Sc2GaN3 (P-3m1), on the lattice of Sc2InN3 by DFT (LDA) => computed smallest direct gap 1.921 eV
clinocervantite (SbO<sub>2</sub>) by PBEsol+D3 => computed smallest direct gap 2.197 eV [observed: SbO2 (Pna21): band gap 3.26 eV (powder, UV-vis absorption at room temperature)]
Hf<sub>2</sub>PbCaO<sub>6</sub> (Pmm2, no. 25) by LAK => computed smallest direct gap 3.908 eV
ε-InSe by HSE06@PBE => computed smallest direct gap 0.890 eV [observed: band gap 1.31 eV (4 K, near-band-edge photoluminescence peak)]
ordered LiIn<sub>0.5</sub>Ga<sub>0.5</sub>O<sub>2</sub> (P-6m2, no. 187) by HSE03 => computed smallest direct gap 3.238 eV
ordered PbHf<sub>0.5</sub>Ti<sub>0.5</sub>O<sub>3</sub> (Pmm2, no. 25) by r2SCANh => computed smallest direct gap 3.529 eV
Cd<sub>4</sub>SbB<sub>3</sub>O<sub>10</sub> (Cm, no. 8), under biaxial strain of -1% in the (010) plane by HSE06@PBE => computed smallest direct gap 4.062 eV
ordered Tl<sub>3</sub>Si<sub>0.5</sub>Ge<sub>0.5</sub>F<sub>7</sub> (Cmmm, no. 65), under an applied pressure of 3 GPa by HSE06@PBE => computed smallest direct gap 4.481 eV
BaPbHf2O6 (P4/mmm) by DFT-PBEsol => computed smallest direct gap 3.541 eV
Al<sub>3</sub>B<sub>5</sub>N<sub>8</sub> (Pmm2, no. 25) by HSE06@PBE => computed smallest direct gap 4.306 eV
rock-salt CaS (Fm-3m), +6.75% shear strain between [110] and [001] by mBJ (remark: doubtful) => computed smallest direct gap 0.218 eV [observed: unstrained CaS (NaCl type, Fm-3m): smallest direct gap 5.34 eV (single crystal, 2 K, direct gap at X point)]
MgPb<sub>2</sub>F<sub>6</sub> (P-3m1, no. 164), at the lattice parameters of Ca<sub>2</sub>MgF<sub>6</sub> by HSE06@PBE => computed smallest direct gap 5.811 eV